Relaxed structures from a DFT study of interstitial Si in InP (F-43m)

They can include metastable forms and reference structures, such as a clean host or a free molecule. Learned potentials proposed many of the starting structures, and made any amorphous part.

A periodic cell (In27P27Si, charge -2), relaxed in r2SCAN+rVV10 with forces of up to 0.16 eV/Å left:
55
Lattice="-8.8286 0 8.8286 0 8.8286 8.8286 -8.8286 8.8286 0" pbc="T T T"
In -2.869 2.905 0.122
In -8.76 8.818 0.095
In -5.821 2.916 2.961
In -8.802 5.867 2.972
In -8.854 11.323 3.323
P -4.24 4.372 4.342
P -7.269 7.298 4.425
P -10.46 9.964 4.602
In -5.672 5.853 5.768
In -8.763 8.699 5.928
In -11.736 11.707 5.912
In -8.731 3.039 5.984
In -8.786 14.7 5.971
P -7.105 4.498 7.253
P -10.427 7.337 7.255
P -4.313 7.373 7.325
P -13.227 10.196 7.278
P -7.328 10.249 7.36
P -10.299 13.211 7.393
In -8.65 6.274 8.541
In -14.638 5.864 8.839
In -11.748 8.84 8.817
In -5.764 8.859 8.804
In -14.666 11.65 8.753
In -8.784 11.756 8.839
In -11.786 14.695 8.865
P -8.608 4.157 9.658
P -13.274 13.183 10.248
P -13.126 7.306 10.314
P -7.306 7.542 10.274
Si -16.164 10.331 10.346
P -10.298 10.316 10.311
P -7.301 13.22 10.32
P -10.297 16.13 10.323
P -4.362 10.232 10.354
P -10.432 4.022 10.835
In -6.631 5.28 11.232
In -14.695 8.797 11.704
In -11.614 5.979 11.829
In -8.759 8.944 11.804
In -11.804 11.791 11.785
In -11.913 17.415 11.84
P -13.53 15.867 13.031
P -10.167 7.425 13.312
P -13.198 10.242 13.255
P -7.289 10.334 13.323
P -10.279 13.212 13.264
P -16.296 13.071 13.399
In -11.902 14.697 14.584
In -14.644 17.499 14.613
In -14.632 11.726 14.747
In -11.653 8.922 14.766
P -13.158 13.178 16.243
P -16.134 16.168 16.227
P -10.193 10.337 16.259

A periodic cell (In27P27Si, charge -1, atomic moments summing to 0.5 μB), relaxed in r2SCAN+rVV10:
55
Lattice="-8.8286 0 8.8286 0 8.8286 8.8286 -8.8286 8.8286 0" pbc="T T T"
In -5.908 5.904 0.011
In -8.802 5.916 2.92
In -3.035 5.889 2.973
In -9.144 11.708 3.241
P -4.424 4.335 4.412
P -7.335 7.423 4.355
P -10.475 10.076 4.6
In -5.832 5.972 5.728
In -11.838 11.707 5.948
In -5.926 11.751 5.919
In -8.834 8.687 5.976
In -8.871 14.719 5.969
P -7.26 4.459 7.094
P -4.365 7.35 7.309
P -13.224 10.111 7.356
P -7.352 10.211 7.38
P -10.302 13.164 7.366
P -10.216 7.137 7.469
In -5.494 3.212 8.464
In -8.836 0.135 8.785
In -5.893 8.716 8.83
In -8.812 11.713 8.836
In -11.599 14.815 8.773
In -8.716 5.532 8.944
In -11.695 8.694 8.852
In -3.005 11.746 8.854
P -7.222 3.591 10.213
P -12.973 13.327 10.215
P -7.349 7.231 10.297
P -13.281 7.369 10.335
P -10.266 10.216 10.305
P -4.442 10.204 10.296
P -7.356 13.211 10.3
P -10.23 16.259 10.283
P -10.467 4.351 10.42
Si -16.4 10.319 10.49
In -11.698 11.767 11.736
In -14.803 14.41 11.692
In -8.817 8.707 11.752
In -14.694 8.959 11.752
In -5.897 11.71 11.753
In -11.855 17.526 11.78
P -7.361 10.207 13.206
P -13.214 10.367 13.242
P -10.267 13.261 13.215
P -13.33 15.988 13.191
P -10.333 7.324 13.265
P -16.318 13.195 13.387
In -8.794 11.754 14.633
In -11.767 8.88 14.685
In -11.771 14.686 14.732
In -14.736 17.537 14.654
P -10.325 10.368 16.137
P -13.282 13.231 16.208
P -16.233 16.201 16.218

A periodic cell (In27P27Si), relaxed in r2SCAN+rVV10 with forces of up to 0.18 eV/Å left:
55
Lattice="-8.8286 0 8.8286 0 8.8286 8.8286 -8.8286 8.8286 0" pbc="T T T"
In -3.015 5.868 2.927
In -5.896 8.808 2.932
In -0.339 2.781 3
P -4.424 4.349 4.4
P -7.368 7.31 4.383
P -10.351 10.118 4.563
In -5.893 5.864 5.82
In -2.968 8.793 5.865
In -11.771 11.749 5.878
In -11.669 5.836 5.99
In -8.799 8.661 5.99
P -7.326 4.327 7.228
P -4.451 7.327 7.323
P -13.091 10.117 7.295
P -7.377 10.292 7.326
P -10.316 13.235 7.34
P -10.109 7.122 7.546
In -5.811 2.777 8.503
In -8.863 0.087 8.8
In -2.991 5.861 8.807
In -5.897 8.837 8.781
In -3.028 11.745 8.768
In -8.85 11.753 8.804
In -5.933 14.71 8.79
In -11.668 8.659 8.851
In -8.549 5.539 9.1
P -10.319 16.176 10.244
P -10.432 4.339 10.317
P -13.28 7.311 10.28
P -7.338 7.409 10.322
P -10.337 10.296 10.274
P -4.431 10.26 10.295
P -13.403 13.185 10.321
P -7.379 13.217 10.276
Si -16.136 10.365 10.35
P -15.569 12.489 10.926
In -2.942 8.805 11.746
In -11.844 11.745 11.745
In -5.915 11.744 11.743
In -8.859 14.709 11.731
In -8.886 8.839 11.755
In -5.783 6.169 11.872
P -16.172 13.185 13.085
P -10.345 7.33 13.2
P -13.25 10.249 13.235
P -7.368 10.258 13.22
P -10.343 13.228 13.181
P -13.104 16.223 13.387
In -14.745 11.744 14.638
In -8.885 11.743 14.633
In -8.865 5.867 14.657
In -5.923 8.807 14.715
P -10.361 10.302 16.126
P -13.31 13.229 16.138
P -16.254 16.176 16.161

A periodic cell (In64P64Si), relaxed in r2SCAN+rVV10:
129
Lattice="-11.7714 0 11.7714 0 11.7714 11.7714 -11.7714 11.7714 0" pbc="T T T"
In -2.927 5.867 2.946
In -5.91 8.822 2.923
In -11.819 14.623 3.224
P -4.428 4.406 4.398
P -7.378 7.344 4.393
P -10.293 10.309 4.38
P -13.365 13.136 4.484
In -2.997 2.934 5.903
In -5.905 5.879 5.865
In -8.848 8.822 5.861
In -2.961 8.815 5.869
In -11.771 11.726 5.887
In -5.888 11.752 5.883
In -8.802 14.705 5.931
In -11.788 17.665 5.921
P -7.372 4.406 7.342
P -4.431 7.339 7.34
P -13.271 10.283 7.334
P -7.373 10.281 7.341
P -16.205 13.197 7.338
P -10.315 13.221 7.349
P -13.264 16.16 7.349
P -10.299 7.336 7.355
In -5.867 2.935 8.773
In -8.825 5.867 8.842
In -2.961 5.867 8.81
In -11.771 8.844 8.78
In -5.902 8.814 8.81
In -0.024 8.796 8.796
In -14.722 11.756 8.82
In -8.837 11.756 8.816
In -2.965 11.755 8.806
In -11.783 14.697 8.817
In -5.883 14.697 8.829
In -8.833 17.651 8.836
P -13.354 7.436 10.188
P -19.057 13.137 10.178
P -10.344 4.379 10.345
P -7.356 7.347 10.302
P -16.209 10.283 10.272
P -10.312 10.286 10.286
P -4.432 10.28 10.279
P -13.253 13.225 10.289
P -7.369 13.226 10.288
P -16.194 16.161 10.279
P -10.313 16.17 10.289
P -13.264 19.103 10.278
In -11.858 6.116 11.681
In -2.975 8.794 11.746
In -0.058 11.695 11.715
In -20.321 14.624 11.722
In -14.763 8.844 11.771
In -8.819 8.842 11.76
In -17.655 11.726 11.772
In -11.782 11.756 11.76
In -5.892 11.757 11.754
In -14.726 14.697 11.759
In -8.839 14.701 11.758
In -2.941 14.689 11.756
In -11.787 17.646 11.755
In -5.89 17.648 11.766
In -17.623 17.664 11.755
In -8.844 20.601 11.764
P -11.02 3.558 12.528
Si -22.178 13.233 13.133
P -13.196 4.377 13.195
P -16.187 7.336 13.245
P -10.318 7.396 13.224
P -13.257 10.286 13.231
P -7.357 10.296 13.239
P -16.194 13.221 13.228
P -10.312 13.229 13.231
P -4.431 13.231 13.226
P -19.04 16.176 13.235
P -13.254 16.17 13.229
P -7.368 16.172 13.23
P -16.188 19.114 13.246
P -10.316 19.117 13.226
P -13.286 22.014 13.214
P -19.163 10.31 13.25
In -8.947 5.75 14.596
In -11.782 8.843 14.724
In -5.935 8.774 14.708
In -2.994 11.707 14.665
In -14.726 11.757 14.705
In -8.839 11.764 14.703
In -20.605 11.872 14.709
In -17.612 14.705 14.74
In -11.784 14.701 14.703
In -5.898 14.701 14.702
In -8.848 17.644 14.695
In -14.707 17.651 14.709
In -11.779 20.6 14.699
P -19.217 19.035 16.098
P -13.24 7.347 16.187
P -16.202 10.281 16.169
P -10.303 10.297 16.186
P -13.255 13.226 16.174
P -7.367 13.231 16.175
P -19.1 13.258 16.214
P -16.165 16.188 16.199
P -10.313 16.172 16.174
P -13.237 19.122 16.179
P -16.227 22.025 16.163
P -22.079 16.176 16.276
In -8.834 8.775 17.608
In -5.909 11.738 17.634
In -8.841 14.701 17.644
In -17.703 17.652 17.611
In -14.736 20.579 17.634
In -11.788 11.758 17.651
In -14.714 14.697 17.66
In -11.778 17.647 17.653
P -13.262 10.28 19.111
P -16.198 13.228 19.116
P -10.316 13.232 19.113
P -19.115 16.188 19.149
P -13.243 16.17 19.122
P -22.067 19.115 19.127
P -16.227 19.112 19.087
P -19.151 22.026 19.087
In -8.877 11.709 20.549
In -14.768 17.623 20.547
In -11.785 14.691 20.603
In -17.68 20.579 20.578
P -13.276 13.209 22.038
P -22.099 22.015 22.029
P -16.192 16.17 22.071
P -19.135 19.122 22.077

A periodic cell (In64P64Si), relaxed in r2SCAN+rVV10:
129
Lattice="-11.7714 0 11.7714 0 11.7714 11.7714 -11.7714 11.7714 0" pbc="T T T"
In -8.823 8.828 0.018
In -0.281 2.842 2.995
In -5.875 2.925 2.956
In -8.814 5.873 2.96
In -2.974 5.891 2.962
In -11.757 8.826 2.952
In -5.854 8.796 2.971
In -8.778 11.7 2.997
P -4.406 4.39 4.436
P -7.337 7.332 4.437
P -10.27 10.242 4.457
P -13.314 13.131 4.542
In -8.817 2.925 5.899
In -5.869 5.866 5.905
In -14.69 8.803 5.912
In -8.804 8.795 5.921
In -2.923 8.812 5.908
In -11.721 11.703 5.941
In -17.648 11.755 5.898
In -5.863 11.754 5.911
In -14.732 14.706 5.94
In -8.809 14.689 5.889
In -11.768 17.637 5.871
P -7.338 4.39 7.369
P -10.3 7.342 7.364
P -4.398 7.338 7.376
P -13.22 10.251 7.404
P -7.334 10.279 7.379
P -16.165 13.201 7.381
P -10.28 13.229 7.374
P -13.227 16.173 7.372
In -8.812 5.89 8.802
In -2.939 11.75 8.835
In -8.81 11.755 8.839
In -17.606 14.705 8.815
In -11.756 14.697 8.842
In -5.883 14.696 8.831
In -8.82 17.643 8.838
In -14.663 5.877 8.883
In -17.634 8.803 8.856
In -11.764 8.77 8.885
In -5.866 8.811 8.85
In -14.689 11.737 8.857
In -14.695 17.648 8.851
In -11.751 20.589 8.854
P -10.29 4.399 10.22
P -19.004 13.131 10.233
P -7.358 7.344 10.305
P -16.142 10.251 10.327
P -10.293 10.294 10.306
P -4.397 10.281 10.32
P -13.23 13.231 10.315
P -7.344 13.226 10.314
P -16.173 16.172 10.319
P -10.286 16.169 10.314
P -13.223 19.114 10.322
P -13.151 7.261 10.395
In -8.778 2.842 11.497
In -2.986 14.704 11.75
In -11.77 0.094 11.777
In -14.661 8.77 11.782
In -8.814 8.839 11.767
In -17.605 11.703 11.825
In -11.759 11.76 11.787
In -5.873 11.756 11.782
In -14.702 14.698 11.789
In -8.815 14.698 11.784
In -17.673 17.637 11.778
In -11.753 17.641 11.791
In -5.891 17.649 11.781
In -14.692 20.589 11.793
In -11.648 5.747 11.898
P -16.182 7.343 13.245
P -16.182 19.105 13.248
P -13.21 22.078 13.237
P -13.328 4.4 13.256
P -10.275 7.396 13.271
P -19.089 10.243 13.276
P -13.24 10.295 13.253
P -7.341 10.287 13.258
Si -21.971 13.235 13.346
P -16.171 13.23 13.265
P -10.286 13.228 13.258
P -4.405 13.221 13.26
P -19.175 16.153 13.302
P -13.23 16.17 13.258
P -7.346 16.169 13.259
P -10.285 19.115 13.261
P -21.352 15.333 13.971
In -11.779 8.84 14.731
In -14.707 11.756 14.736
In -8.816 11.756 14.728
In -17.658 14.69 14.735
In -11.76 14.698 14.73
In -14.707 17.643 14.725
In -17.608 20.614 14.717
In -14.716 23.494 14.716
In -8.731 6.123 14.813
P -22.012 16.152 16.142
P -13.241 7.345 16.187
P -16.166 10.279 16.211
P -10.286 10.287 16.204
P -19.095 13.208 16.221
P -13.23 13.226 16.202
P -7.345 13.225 16.201
P -16.176 16.168 16.192
P -10.286 16.169 16.199
P -13.234 19.12 16.184
P -16.162 22.053 16.217
P -19.011 19.211 16.307
In -11.761 11.756 17.672
In -14.714 14.695 17.662
In -17.6 17.62 17.716
In -11.764 17.648 17.656
In -20.599 20.615 17.71
P -13.224 10.282 19.148
P -16.172 13.226 19.145
P -10.285 13.221 19.141
P -19.125 16.168 19.141
P -13.252 16.186 19.114
P -22.069 19.105 19.135
P -16.141 19.108 19.176
P -19.1 22.053 19.155
In -11.795 14.703 20.56
In -20.601 23.494 20.602
P -13.271 13.258 22.047
P -16.204 16.187 22.065
P -19.134 19.121 22.083
P -22.08 22.079 22.108

A periodic cell (In27P27Si), relaxed in HSE06 with forces of up to 0.13 eV/Å left:
55
Lattice="-8.8286 0 8.8286 0 8.8286 8.8286 -8.8286 8.8286 0" pbc="T T T"
In -2.979 5.869 2.94
In -0.29 2.83 2.966
In -5.857 8.758 2.97
P -4.43 4.371 4.399
P -7.372 7.3 4.401
P -10.37 10.165 4.508
In -5.893 5.868 5.845
In -5.904 11.726 5.843
In -2.958 2.927 5.873
In -11.721 5.836 5.933
In -0.018 5.852 5.867
In -8.815 8.722 5.932
In -2.951 8.789 5.874
P -7.362 4.369 7.253
P -4.436 7.322 7.339
P -13.147 10.166 7.294
P -7.378 10.275 7.336
P -10.31 13.216 7.346
P -10.214 7.225 7.445
In -5.869 2.826 8.542
In -8.852 0.058 8.807
In -2.969 5.851 8.804
In -11.721 8.723 8.847
In -5.9 8.818 8.792
In -8.842 11.746 8.816
In -3.002 11.748 8.776
In -5.913 14.699 8.806
In -8.719 5.709 8.937
P -10.313 16.163 10.25
P -10.403 4.372 10.295
P -13.252 7.299 10.29
P -7.361 7.372 10.296
P -10.315 10.276 10.284
P -4.432 10.268 10.28
P -13.325 13.179 10.314
P -7.375 13.218 10.283
Si -16.111 10.279 10.379
P -15.499 12.386 10.991
In -2.951 8.797 11.727
In -5.906 11.746 11.748
In -8.856 14.698 11.74
In -5.834 6.08 11.83
In -8.858 8.82 11.762
In -11.816 11.727 11.75
P -10.311 7.321 13.224
P -7.369 10.27 13.228
P -16.171 13.178 13.162
P -10.338 13.217 13.194
P -13.234 10.243 13.251
P -13.157 16.208 13.323
In -5.919 8.796 14.706
In -8.882 11.746 14.654
P -10.342 10.289 16.145
P -13.29 13.219 16.147
P -16.227 16.167 16.178

A periodic cell (In27P27Si, charge -1, net moment 1 μB), relaxed in HSE06:
55
Lattice="-8.8286 0 8.8286 0 8.8286 8.8286 -8.8286 8.8286 0" pbc="T T T"
In -8.81 5.904 2.927
In -3.032 5.892 2.963
In -9.137 11.723 3.237
P -4.419 4.343 4.411
P -7.343 7.418 4.354
P -10.465 10.085 4.589
In -5.837 5.97 5.731
In -11.828 11.71 5.94
In -5.931 11.748 5.923
In -8.838 8.69 5.974
In -8.859 14.725 5.968
P -7.261 4.458 7.103
P -4.368 7.347 7.311
P -13.217 10.115 7.344
P -7.357 10.209 7.384
P -10.298 13.176 7.361
P -10.22 7.147 7.466
In -5.5 3.204 8.465
In -8.85 0.126 8.788
In -11.699 8.698 8.849
In -5.893 8.716 8.832
In -8.816 11.717 8.833
In -5.904 14.722 8.836
In -11.605 14.811 8.778
In -8.714 5.54 8.943
In -3.004 11.744 8.858
P -7.223 3.583 10.215
P -12.986 13.323 10.216
P -7.349 7.231 10.295
P -13.288 7.373 10.328
P -10.26 10.213 10.302
P -4.445 10.207 10.3
P -7.359 13.212 10.3
P -10.232 16.251 10.29
P -10.457 4.354 10.414
Si -16.401 10.309 10.493
In -11.7 11.761 11.73
In -14.804 14.418 11.691
In -8.814 8.705 11.754
In -14.694 8.95 11.766
In -5.895 11.716 11.755
In -11.852 17.529 11.781
P -7.358 10.209 13.203
P -13.214 10.37 13.248
P -10.278 13.249 13.222
P -13.323 15.996 13.193
P -10.331 7.319 13.264
P -16.311 13.197 13.383
In -8.791 11.753 14.634
In -11.766 8.876 14.686
In -11.77 14.689 14.733
In -14.736 17.538 14.655
P -10.328 10.37 16.137
P -13.274 13.222 16.203
P -16.226 16.206 16.228

A periodic cell (In27P27Si), relaxed in DD-RSH-CAM with forces of up to 0.11 eV/Å left:
55
Lattice="-8.8286 0 8.8286 0 8.8286 8.8286 -8.8286 8.8286 0" pbc="T T T"
In -2.986 5.872 2.939
In -0.305 2.82 2.979
In -5.86 8.767 2.967
P -4.429 4.368 4.4
P -7.375 7.305 4.394
P -10.37 10.147 4.527
In -5.894 5.87 5.838
In -5.911 11.731 5.834
In -2.956 2.925 5.876
In -0.017 5.849 5.857
In -2.952 8.79 5.874
In -11.704 5.837 5.951
In -8.814 8.703 5.951
P -7.354 4.36 7.243
P -4.44 7.324 7.335
P -13.128 10.147 7.294
P -7.38 10.281 7.332
P -10.311 13.222 7.346
P -10.179 7.191 7.479
In -5.855 2.815 8.527
In -8.855 0.066 8.804
In -2.979 5.849 8.805
In -11.702 8.703 8.849
In -5.9 8.823 8.787
In -8.845 11.748 8.813
In -3.012 11.75 8.771
In -5.92 14.703 8.802
In -8.675 5.662 8.981
P -10.315 16.166 10.241
P -10.413 4.364 10.302
P -13.259 7.305 10.287
P -7.353 7.381 10.305
P -10.32 10.281 10.282
P -4.433 10.268 10.282
P -13.349 13.18 10.312
P -7.377 13.22 10.281
Si -16.116 10.302 10.376
P -15.516 12.411 10.973
In -2.948 8.796 11.726
In -11.825 11.731 11.744
In -5.908 11.747 11.747
In -8.859 14.702 11.734
In -5.821 6.094 11.843
In -8.862 8.825 11.761
P -16.174 13.179 13.137
P -10.315 7.324 13.221
P -13.236 10.248 13.25
P -7.368 10.27 13.228
P -10.343 13.222 13.186
P -13.139 16.213 13.341
In -8.886 11.748 14.645
In -5.919 8.795 14.709
P -10.346 10.297 16.141
P -13.298 13.225 16.141
P -16.236 16.171 16.175

A periodic cell (In27P27Si, charge -1, net moment 1 μB), relaxed in DD-RSH-CAM:
55
Lattice="-8.8286 0 8.8286 0 8.8286 8.8286 -8.8286 8.8286 0" pbc="T T T"
In -8.81 5.904 2.927
In -3.035 5.894 2.963
In -9.142 11.722 3.241
P -7.343 7.423 4.349
P -4.418 4.342 4.412
P -10.469 10.078 4.593
In -5.838 5.973 5.727
In -11.831 11.706 5.943
In -5.932 11.749 5.924
In -8.837 8.687 5.977
In -8.86 14.726 5.971
P -7.261 4.459 7.102
P -4.367 7.345 7.31
P -13.219 10.105 7.346
P -7.356 10.209 7.384
P -10.299 13.173 7.36
P -10.215 7.141 7.469
In -5.499 3.202 8.464
In -8.85 0.131 8.782
In -11.694 8.695 8.849
In -5.893 8.713 8.832
In -8.815 11.717 8.833
In -5.904 14.722 8.836
In -11.601 14.814 8.778
In -8.715 5.537 8.943
In -3.006 11.745 8.859
P -7.225 3.591 10.218
P -12.986 13.326 10.216
P -7.349 7.228 10.295
P -13.289 7.375 10.327
P -10.259 10.213 10.303
P -4.445 10.205 10.299
P -7.359 13.212 10.3
P -10.226 16.257 10.29
P -10.458 4.355 10.416
Si -16.399 10.316 10.49
In -11.699 11.761 11.729
In -14.804 14.416 11.693
In -8.814 8.702 11.753
In -14.689 8.956 11.765
In -5.895 11.716 11.755
In -11.854 17.526 11.78
P -7.358 10.208 13.201
P -10.28 13.251 13.223
P -13.325 15.991 13.19
P -10.332 7.318 13.265
P -13.211 10.375 13.251
P -16.313 13.198 13.383
In -8.791 11.752 14.633
In -11.767 8.875 14.686
In -11.77 14.691 14.734
In -14.736 17.535 14.652
P -10.332 10.375 16.134
P -13.274 13.224 16.201
P -16.224 16.208 16.229
